DFT results

Calculations on the (010) surface of MoP2 (space group Cmc21) (11.2 Å film) with r2SCAN meta-GGA yield an electron work function of 4.90 eV. With DFT-LDA, we obtain for a (100) slab of R-niobia (12.9 Å slab) a theoretical minimum direct band gap of 2.334 eV. In the lab, bulk Nb2O5 (orthorhombic T-phase, Pbam) shows a band gap of 3.42 eV (powder, UV-vis spectroscopy). Calculations on vanadium substituting for Ti in TaTiC (space group Imma, orthorhombic) (1 out of 8) with GGA-PBEsol (remark: doubtful: the average over energy may be far from the value at the Fermi level itself, and can even change the other way) yield a N(E) within ~0.4 eV of E_F of 0.596 states/eV per atom. Calculations on InGa3As3Sb (space group Cm) with GGA-PBEsol yield a shear modulus (VRH average) of 33.11 GPa, a Young's modulus (Voigt–Reuss–Hill average) of 83.79 GPa, an isotropic Poisson ratio (VRH) of 0.265, a hardness (Vickers, empirical estimate) of 4.999 GPa, a v_L (polycrystal) of 4.358 km s⁻¹ and a transverse wave speed c_T in a polycrystalline solid of 2.463 km s⁻¹.